DFT results

Within DFT-LDA, TlInS₂-II (remark: without LO-TO splitting) is found to have a highest zone-center phonon frequency of 275 cm-1.

Within PET-MAD-S 1.6 (machine-learned potential), orthorhombic HfSiO₄ (#65) (+2.4% biaxial strain in the (001) plane) (remark: without LO-TO splitting) is found to have a highest zone-center phonon frequency of 826 cm-1. When unstrained HfSiO4 (I41/amd) is measured, the highest zone-centre phonon is 1022 cm⁻¹ (powder, Raman spectroscopy).

K2PtSeS (Pmmm) (-2.4% biaxial strain in the (001) plane, other dimensions held) was studied in PET-OMat-S (machine-learned potential) (remark: without LO-TO splitting), where its highest zone-center phonon frequency equals 334 cm-1.

Within r2SCAN meta-GGA, orthorhombic Sc₃AlN₄ (#47) (+0.75% biaxial strain in the (100) plane) (remark: without LO-TO splitting) is found to have a highest zone-center phonon frequency of 694 cm-1.

1T-PtSe2 (P-3m1) (+2% biaxial strain in the (0001) plane, other dimensions held) was studied in vdW-DF-cx (remark: without LO-TO splitting), where its highest zone-center phonon frequency equals 212 cm-1.

tetragonal Mg₃Sn₂O₅ (#139) was studied in SevenNet-l3i5 (machine-learned potential) (remark: doubtful: it relaxed to a cell whose proportions differ from the given one's by over 8%; without LO-TO splitting), where its highest zone-center phonon frequency equals 528 cm-1.

Within DFT-LDA, EuGe2-type CaSi₂ (remark: without LO-TO splitting) is found to have a highest zone-center phonon frequency of 440 cm-1. In experiments on CaSi2 (layered Zintl phase, R-3m), the highest zone-centre phonon is 415 cm⁻¹ (powder, Raman spectroscopy).

Within GFN1-xTB (tight binding), CuPt-ordered GaAlAs₂ (#160) (remark: without LO-TO splitting) is found to have a highest zone-center phonon frequency of 322 cm-1.